- Mg2Y in I4/mmm: OFR2 enthalpy of formation -0.1 eV per atom; vs experimental value: Mg2Y (P63/mmc): formation enthalpy = -36.01 kJ/mol (calorimetry)
- monoclinic Sr3Al2As3P in C2, #5: DFT (PBEsol) (remark: doubtful) ε∞ (isotropic average) 9.330, direction-averaged n(0) 3.054
- tetragonal ordered Ta0.75Nb0.25W in P4/mmm, #123: hybrid DFT (HSE06) elastic stiffness constant C33 372.7 GPa, elastic stiffness constant C44 38.25 GPa, Poisson's ratio from the Hill-averaged bulk and shear moduli 0.402, longitudinal sound velocity vl (polycrystalline) 4.413 km/s, speed of sound (shear waves, polycrystal) 1.784 km/s, elastic-constant Debye temperature TD 235.0 K
- monoclinic Zr2VCN in C2, #5: DFT (PBEsol) resistivity ρ at 300 K 64 micro-ohm cm
- rhombohedral Ca2RuPt3 in R-3m, #166: PET-OMat-S (machine-learned potential) enthalpy of formation -0.7 eV per atom
- FeZn5 in R32: DFT (PBEsol) (remark: not the ground state) bulk elastic modulus 104 GPa
- Co4NiPtGa6 in I4/mmm, at 10 GPa: DFT (r2SCAN) volume 12 Å3/atom
- tetragonal AuAgIn4 in P4/mmm, #123: HISS volume 24 Å3/atom
- CdPbBr6 in R-3: r2SCAN+rVV10 computed smallest direct gap 0.500 eV
- orthorhombic Mg2Pd2Zn in Immm, #71: DFT (r2SCAN) volume 17 Å3/atom
- Co2B in C2/m: DFT (PBEsol) volume 9 Å3/atom; vs experimental value: Co2B (I4/mcm): volume = 8.85 Å³/atom (diffraction)
- hexagonal Mo4AlSiN2 in P-6m2, #187: DFT (PBEsol) D(E) averaged from about 0.2 eV below to about 0.2 eV above EF 0.967 states/eV per atom
- MoSi2-type Zr2Pd in I4/mmm, #139, shear strain of +1.5% between the [110] and [001] directions: DFT (r2SCAN) computed VBM–CBM gap 0.0 eV
- orthorhombic IrPt2Ag in Pmmm, #47: DFT (PBEsol) bulk elastic modulus 251 GPa
- PtZn3 in I4/mmm: N12 volume 14 Å3/atom
- tetragonal ScZrCoZn in P4mm, #99: DFT (LDA) D(E) averaged from about 0.2 eV below to about 0.2 eV above EF 0.987 states/eV per atom, average electron speed at the Fermi level 2.560 10⁵ m/s, maximum atom-resolved spin moment 0.000 Bohr magnetons